Computed values

At the r2SCANh level, A15 Mo3Si [Pm-3n] shows a lattice constant a of 4.865 Å. Measurements on it find a = 4.89 Å.
According to PBE+D3, ZrAu<sub>2</sub> [I4/mmm] has a lattice constant a of 3.547 Å and a lattice constant c of 8.770 Å. In experiments on it, a = 3.53 Å (MoSi2 type).